DFT results

r2SCAN meta-GGA run on Fe2Co4ZnAl (P4/mmm) finished: volume = 11 A^3/atom
r2SCAN meta-GGA run on LiSr5GdMg5O12 (P2_1, monoclinic) finished: volume = 13 A^3/atom
DFT (PBEsol) run on Ta6AlBi (P4mm, tetragonal) finished: volume = 19 A^3/atom
r2SCAN meta-GGA run on CsSc3RuRhSn (I4/mmm, tetragonal) finished: volume = 25 A^3/atom
r2SCAN meta-GGA run on Zn3Co4N5 (I-4m2, tetragonal) finished: volume = 11 A^3/atom
r²SCAN+rVV10 run on Sc3RhS6 (R3, rhombohedral) finished: volume = 20 A^3/atom
r²SCAN+rVV10 run on AgMg2AlS4 (I-42m, tetragonal) finished: volume = 22 A^3/atom
r2SCAN meta-GGA run on calcite LuBO3 (R-3c) finished: volume = 11 A^3/atom; vs experimental value: volume 11.31 Å³/atom (diffraction)
r2SCAN meta-GGA run on CoRuAlSi (F-43m) finished: volume = 12 A^3/atom
r2SCAN meta-GGA run on MnV2S3 (P63/mcm) finished: volume = 16 A^3/atom
r²SCAN+rVV10 run on Hg2ZnGeTe4 (I-42m, tetragonal) finished: volume = 34 A^3/atom
HSE06 hybrid DFT run on MnHfN2 (Pna2_1, orthorhombic) finished: volume = 14 A^3/atom
r²SCAN+rVV10 run on FeW18S35 (P3m1) finished: volume = 18 A^3/atom
r2SCAN meta-GGA run on RbMn7Ge2 (Cmcm, orthorhombic) finished: volume = 21 A^3/atom
r²SCAN+rVV10 run on Rb7Sc6O12 (P-62m), no spin finished: volume = 19 A^3/atom
r2SCAN meta-GGA run on Hf3GeO8 (I-42m) finished: volume = 11 A^3/atom
r2SCAN meta-GGA run on BaCu2O4 (I41/a) finished: volume = 13 A^3/atom
r2SCAN meta-GGA run on SrHf3N4 (R-3m, rhombohedral) finished: volume = 13 A^3/atom
r²SCAN+U run on Rb2LiCeF6 (Fm-3m, cubic) finished: volume = 17 A^3/atom
r2SCAN meta-GGA run on CsZr9O6N6 (P-62m, hexagonal) finished: volume = 16 A^3/atom
HSE06+D3 run on InF3 (R-3c, rhombohedral) finished: volume = 15 A^3/atom; vs experimental value: volume 15.19 Å³/atom (diffraction)
r²SCAN+rVV10 run on Ba32OTe31 (R3m, rhombohedral) finished: volume = 43 A^3/atom
r2SCAN meta-GGA run on RuB2 (P6_3/mmc, hexagonal) finished: volume = 9 A^3/atom; vs experimental value: RuB2 (Pmmn): volume 8.97 Å³/atom (diffraction)
r2SCAN meta-GGA run on V3O7 (C2, monoclinic) finished: volume = 11 A^3/atom
HSE06 hybrid DFT run on kusachiite (Bi2CuO4) finished: volume = 15 A^3/atom; vs experimental value: volume 14.90 Å³/atom (diffraction)
r²SCAN+D4 run on YZnC6 (P6/mmm, hexagonal) finished: volume = 11 A^3/atom
r2SCAN meta-GGA run on calcite-type ScBO3 (R-3c, rhombohedral) finished: volume = 10 A^3/atom; vs experimental value: volume 9.93 Å³/atom (diffraction)
r²SCAN+rVV10 run on HgSn3SbAs (P2_1/m, monoclinic) finished: volume = 26 A^3/atom
HSEsol run on CdBe3Se4 (P2_1, monoclinic) finished: volume = 19 A^3/atom
r2SCAN meta-GGA run on Ru3IrB4 (P-6m2, hexagonal) finished: volume = 10 A^3/atom
r²SCAN+rVV10 run on Mg3Sn2B4 (P-3m1, trigonal) finished: volume = 14 A^3/atom
r²SCAN+U run on Mg2MnGeO6 (R3, rhombohedral) finished: volume = 9 A^3/atom